Computed values

Calculations on CuSnP2 (I-42d) with PBEsol yield an electronic DOS in a window of about ±0.2 eV centered on the Fermi energy of 0.483 states/eV per atom.

With LDA+U, we obtain for tetragonal ScSr2VO6 (P4/mmm) an electronic DOS in a window of about ±0.2 eV centered on the Fermi energy of 0.095 states/eV per atom.

Calculations on rock-salt HfN (Fm-3m) with r2SCAN yield an electronic DOS in a window of about ±0.2 eV centered on the Fermi energy of 0.298 states/eV per atom.

Calculations on trigonal Ba2TiSbS6 (P-3m1) with PBEsol yield an electronic DOS in a window of about ±0.2 eV centered on the Fermi energy of 0.164 states/eV per atom, a c11 of 98.86 GPa, a c12 of 34.83 GPa, a c13 of 14.03 GPa, a c33 of 93.98 GPa and a c44 of -14.86 GPa.

With revTPSS, we obtain for hexagonal ordered NiTe0.5Se0.5 (P-6m2) (in the Cu2TeSe lattice) an electronic DOS in a window of about ±0.2 eV centered on the Fermi energy of 0.763 states/eV per atom and a mean magnitude of the group velocity on the Fermi surface of 3.675 10⁵ m/s.

With PBEsol, we obtain for cubic NaAg2 (Fd-3m) (at 2.5 GPa) an electronic DOS in a window of about ±0.2 eV centered on the Fermi energy of 0.265 states/eV per atom.

With r2SCAN, we obtain for CsCl-type RhAl (at 6 GPa) an electronic DOS in a window of about ±0.2 eV centered on the Fermi energy of 0.227 states/eV per atom, a mean magnitude of the group velocity on the Fermi surface of 6.361 10⁵ m/s and a temperature of fusion (T_fus) of 2999 K. As measured, RhAl (Pm-3m) at ambient pressure has a melting point of 2333 K (phase-diagram study by thermal analysis).

With LDA, we obtain for cubic YN (Fm-3m) (in the ScN lattice) (remark: doubtful) an electronic DOS in a window of about ±0.2 eV centered on the Fermi energy of 0.053 states/eV per atom.

Calculations on HfNbS4 (P-4m2) with PBE yield an electronic DOS in a window of about ±0.2 eV centered on the Fermi energy of 0.786 states/eV per atom.

With r2SCAN, we obtain for cubic ScRuZn2 (Fm-3m) an electronic DOS in a window of about ±0.2 eV centered on the Fermi energy of 0.977 states/eV per atom and a mean magnitude of the group velocity on the Fermi surface of 3.722 10⁵ m/s.

With PBE, we obtain for tetragonal ordered Ta0.6Nb0.4C (I4/mmm) an electronic DOS in a window of about ±0.2 eV centered on the Fermi energy of 0.338 states/eV per atom.

Calculations on CdI2-type FeBr2 (P-3m1) (uniaxial strain ∥ [11-20]: +0.5%) with LDA yield an electronic DOS in a window of about ±0.2 eV centered on the Fermi energy of 0.866 states/eV per atom, a mean magnitude of the group velocity on the Fermi surface of 1.222 10⁵ m/s, a spin polarization ratio near the Fermi energy of -99.98 %, a largest atomic spin magnetic moment of 3.474 μB, a strain energy per atom of 0.165 meV per atom and a uniaxial normal stress (compression negative) of 0.353 GPa. Experimentally, unstrained FeBr2 (CdI2 type, P-3m1) has an ordered moment of 4.4 μB (for Fe, extrapolated to 0 K).

Calculations on MnP-type CrP (Pnma) (+1.5% biaxial strain in the (001) plane, other dimensions held) with LDA (VWN) yield an electronic DOS in a window of about ±0.2 eV centered on the Fermi energy of 0.866 states/eV per atom.

Calculations on tetragonal TlGaSb2 (P4/mmm) with rev-vdW-DF2 (remark: doubtful: the k-mesh, or the interpolation on it, may be too coarse) yield an electronic DOS in a window of about ±0.2 eV centered on the Fermi energy of 0.410 states/eV per atom and a mean magnitude of the group velocity on the Fermi surface of 7.215 10⁵ m/s.

With PBEsol, we obtain for CsCl-type AgMg an electronic DOS in a window of about ±0.2 eV centered on the Fermi energy of 0.274 states/eV per atom, a mean magnitude of the group velocity on the Fermi surface of 13.28 10⁵ m/s, a shear modulus (VRH average) of 30.56 GPa, an isotropic Young's modulus in the Voigt–Reuss–Hill (VRH) scheme of 80.55 GPa, a c11 of 89.53 GPa and a c12 of 65.88 GPa. Experiment gives it a C11 of 83.8 GPa (single crystal, 300 K, ultrasonic pulse-echo) and a C12 of 56.35 GPa (single crystal, 300 K, ultrasonic pulse-echo).

With PBE, we obtain for monoclinic Pb2CGe (Cm) an electronic DOS in a window of about ±0.2 eV centered on the Fermi energy of 0.193 states/eV per atom.

Calculations on Cs-I (biaxial ε∥ = -3%, (111) plane) with PBEsol yield an electronic DOS in a window of about ±0.2 eV centered on the Fermi energy of 1.262 states/eV per atom, a mean magnitude of the group velocity on the Fermi surface of 5.291 10⁵ m/s and a ⟨σ∥⟩ (tension positive) of -0.111 GPa.

Calculations on tetragonal CuO (P42/mmc) ((001) biaxial strain, ε∥ = +2.4%, ε⊥ = 0) with PBEsol yield an electronic DOS in a window of about ±0.2 eV centered on the Fermi energy of 0.545 states/eV per atom, a mean magnitude of the group velocity on the Fermi surface of 3.064 10⁵ m/s, a strain energy per atom of 10.61 meV per atom and a ⟨σ∥⟩ (tension positive) of 6.659 GPa.

Calculations on Ba2HfNbO6 (P4/mmm) (at 8 GPa) with WC yield an electronic DOS in a window of about ±0.2 eV centered on the Fermi energy of 0.201 states/eV per atom.

Calculations on hexagonal ordered Pd2Si0.5Ge0.5 (P-6m2) with r2SCAN yield an electronic DOS in a window of about ±0.2 eV centered on the Fermi energy of 0.436 states/eV per atom.

Calculations on hexagonal LaFeNi4 (P-6m2) (biaxial ε∥ = -1.2%, (11-20) plane) with LDA yield an electronic DOS in a window of about ±0.2 eV centered on the Fermi energy of 0.977 states/eV per atom, a spin polarization ratio near the Fermi energy of -57.87 % and a largest atomic spin magnetic moment of 2.657 μB. In experiments on unstrained LaFeNi4 (alloy, P6/mmm), the ordered moment is 2.11 μB (for Fe, 20 K, neutron powder diffraction).

Calculations on hexagonal MoCrC2 (P63/mmc) (biaxial ε∥ = -3%, (0001) plane) with r2SCAN (remark: doubtful: the average over energy may be far from the value at the Fermi level itself, and can even change the other way) yield an electronic DOS in a window of about ±0.2 eV centered on the Fermi energy of 0.294 states/eV per atom.

With revPBE, we obtain for PtCuAl2 (P2/m) an electronic DOS in a window of about ±0.2 eV centered on the Fermi energy of 0.318 states/eV per atom and a mean magnitude of the group velocity on the Fermi surface of 7.498 10⁵ m/s.

Calculations on hexagonal SbVBi2I2 (P-6m2) with PBE yield an electronic DOS in a window of about ±0.2 eV centered on the Fermi energy of 0.778 states/eV per atom, a spin polarization ratio near the Fermi energy of -5.91 % and a largest atomic spin magnetic moment of 2.744 μB.

Calculations on a nanosheet of TaTe2 with PBE yield an electronic DOS in a window of about ±0.2 eV centered on the Fermi energy of 0.728 states/eV per atom.

With PBE, we obtain for tetragonal MnAl (P4/mmm) an electronic DOS in a window of about ±0.2 eV centered on the Fermi energy of 0.547 states/eV per atom, a mean magnitude of the group velocity on the Fermi surface of 4.635 10⁵ m/s, a spin polarization ratio near the Fermi energy of -40.74 %, a largest atomic spin magnetic moment of 2.341 μB, an intraband plasma frequency ωp (isotropic average) of 5.436 eV and a basal-plane Drude plasma energy ħω_p of 4.809 eV. In the lab, MnAl (τ, P4/mmm) shows an ordered moment of 1.94 μB (for Mn).

Calculations on a nanosheet of HgGaSSe with LDA yield an electronic DOS in a window of about ±0.2 eV centered on the Fermi energy of 0.335 states/eV per atom.

Calculations on rhombohedral Ge5C3 (R3m) (at 2 GPa) with GFN1-xTB (tight binding) (remark: doubtful: it relaxed to a cell whose proportions differ from the given one's by over 8%) yield an electronic DOS in a window of about ±0.2 eV centered on the Fermi energy of 0.279 states/eV per atom.

Calculations on monoclinic GePb6C (Pm) with PBEsol yield an electronic DOS in a window of about ±0.2 eV centered on the Fermi energy of 0.455 states/eV per atom.

Calculations on rock-salt CdTe (Fm-3m) with rev-vdW-DF2 yield an electronic DOS in a window of about ±0.2 eV centered on the Fermi energy of 0.445 states/eV per atom and a mean magnitude of the group velocity on the Fermi surface of 5.522 10⁵ m/s.

With r2SCAN+rVV10, we obtain for monoclinic Ag3In3SnSb (Pm) (biaxial ε∥ = -2.4%, (010) plane) an electronic DOS in a window of about ±0.2 eV centered on the Fermi energy of 0.341 states/eV per atom.

With LDA (VWN), we obtain for tetragonal TaPtGe (P4/nmm) (at 4 GPa) an electronic DOS in a window of about ±0.2 eV centered on the Fermi energy of 0.666 states/eV per atom.